cadmium orthostannate (Pbam, orthorhombic), at the r2SCAN geometry by QSGW with the vertex → computed band gap 3.0 eV
europium trifluoride (Pnma, orthorhombic) by PBE0 → computed smallest direct band-gap energy Eg,dir 5.79 eV
zinc-blende GaSb (F-43m) by rev-vdW-DF2 → bulk elastic modulus 46 GPa [experimental value: bulk modulus 56.4 GPa (single crystal, 298 K, from single-crystal elastic constants)]
NaYbP2S6 (P-1) by r2SCAN meta-GGA → a-axis length 6.935 Å, unit-cell edge length b 7.127 Å, lattice constant c 9.165 Å, angle between the b and c axes 86.99 °, angle β between lattice vectors a and c 87.95 °, γ 88.47 °
6H-perovskite Ba3MgSb2O9 by r²SCAN0 → formation energy -2.5 eV atom⁻¹
rock-salt vanadium mononitride (Fm-3m, cubic) by r²SCAN+D3 → atomic volume 9 Å3/atom [experimental value: volume 8.82 Å³/atom (293 K, diffraction)]
1:2 ordered perovskite barium magnesium tantalum oxide by HSE06 hybrid DFT → formation energy -3.1 eV atom⁻¹
hcp cobalt metal (P63/mmc, hexagonal) by optB86b-vdW → bulk elastic modulus 232 GPa [experimental value: bulk modulus 182 GPa]
NaCl-type thorium(IV) carbide by optB86b-vdW → formation energy -0.4 eV atom⁻¹ [experimental value: formation enthalpy -0.642 eV/atom (298.15 K, combustion calorimetry)]
GdPt (Pnma, orthorhombic) by revPBE → spin moment at the Gd site 6.97 μ_B
Sr3Cu2Sc2O5S2 (I4/mmm, tetragonal) by BEEF-vdW → atomic volume 16 Å3/atom [experimental value: volume 15.42 Å³/atom (diffraction)]
spinel CuRh2S4 (Fd-3m, cubic) by HSEsol → Debye temperature θD 291 K